We ran DFT-PBEsol on NaMoN₃ in Pm-3m, #221 and found that its calculated E_gap is 0.00 eV.

We ran DFT-PBE on Si₂CGe in Pmm2, #25 (strained +2.25% in shear between [100] and [001]) and found that its ⟨dNN⟩ is 2.092 Å, its shortest C–X distance (X in the first shell) is 1.982 Å and its longest C–neighbour distance in the first coordination sphere is 2.107 Å.

We ran DFT-PBEsol on NaAgB₂Te₄ in I422, #97 (remark: doubtful) and found that its D(E) averaged from about 0.2 eV below to about 0.2 eV above EF is 0.089 states/eV per atom.

We ran PET-OMAD-S (machine-learned potential) on TaTi₃Si₄ in Pmmm, #47 (uniaxially strained by -1.6% along [100]) and found that its volume is 14.5 Å³ per atom.

When In₃GaN₃As in P3m1, #156 is calculated with SevenNet-0 (machine-learned potential) (remark: doubtful: it relaxed to a cell whose proportions differ from the given one's by over 8%), the lowest optical phonon frequency at Γ (imaginary shown as negative) is 30.95 cm-1.

When SnSi₇ in Amm2, #38 (under biaxial strain of +1% in the (001) plane) is calculated with PBEsol0, the calculated E_gap is 1.45 eV.

We ran DFT-PBE on ZrSi₃O₈ in Fmm2, #42 and found that its CBM effective mass is 0.95 m₀.

We ran DFT-PBEsol on zinc-blende SiSn and found that its harmonic average of the effective mass of holes over crystal directions is 0.085 m₀.

When Ti₄C₃ in R-3m, #166 is calculated with PET-OMAD-S (machine-learned potential), the volume is 12.5 Å³ per atom.

We ran GW (G0W0@PBEsol) on Ge2SeTe in Pmn21 (+2.25% shear strain between [001] and [010]) and found that its calculated E_gap is 0.61 eV.

We ran PBE0 on rhombohedral KNbO3 in R3m and found that its calculated minimum direct band gap is 5.332 eV.

We ran PET-OMat-S (machine-learned potential) on TlAlSe2 in I4/mcm and found that its volume is 27.5 Å³ per atom.

When Co3NiB2 in Fmm2 (+1.5% uniaxial strain along [010]) is calculated with PET-OMat-S (machine-learned potential), the strain energy is 1.900 meV per atom and the σ_uniaxial (tensile > 0) is 4.721 GPa.

When Ga₅PAs₄ in I-4m2, #119 is calculated with MACE-MPA-0 (machine-learned potential) (remark: without LO-TO splitting), the highest phonon wavenumber at q = 0 (without LO–TO splitting) is 335 cm-1.

When SnGeS₄ in P-3m1, #164 is calculated with mBJ, the calculated minimum direct band gap is 1.830 eV.

When MoHfS₄ in P-6m2, #187 is calculated with optB88-vdW (remark: doubtful), the D(E) averaged from about 0.2 eV below to about 0.2 eV above EF is 0.137 states/eV per atom.

When Y₄MgZnSe₈ in F-43m, #216 (at a pressure of 2 GPa) is calculated with vdW-DF, the harmonic average of the effective mass of holes over crystal directions is 0.440 m₀.

When K₂NaAs in P6₃/mmc, #194 is calculated with DFT (LDA), the volume is 29.8 Å³ per atom.

When LiAgCl2 in R-3m (+0.8% uniaxial strain along [1-100]) is calculated with DFT-PBEsol (remark: without LO-TO splitting), the highest phonon wavenumber at q = 0 (without LO–TO splitting) is 273 cm-1.

We ran DFT-r2SCAN on B2 rhodium aluminide in Pm-3m, #221 (at a pressure of 5 GPa) and found that its calculated E_gap is 0.00 eV.

Experimentally, unstrained WO3 (P21/c) has a volume of 13.22 Å³/atom (diffraction). When tungsten trioxide in P1, #1 (under biaxial strain of -1.5% in the (001) plane) is calculated with MACE-MPA-0 (machine-learned potential) (remark: doubtful), the volume is 16.4 Å³ per atom.

When Ga₈Se₅S₃ in Cm, #8 (ε_biax = -3.6% in the (100) plane, all other strains zero) is calculated with HSE06@PBE, the calculated E_gap is 2.21 eV.

When IGZO in R3m, #160 (under biaxial strain of -1.2% in the (0001) plane) is calculated with SevenNet-l3i5 (machine-learned potential), the strain energy is 2.793 meV per atom and the mean in-plane normal stress in the tension-positive convention is -3.144 GPa.

We ran MACE-MPA-0 (machine-learned potential) on HfTiB₄ in P6/mmm, #191 (uniaxially strained by +1.2% along [0001]) and found that its lowest optical phonon frequency at Γ (imaginary shown as negative) is 194.9 cm-1.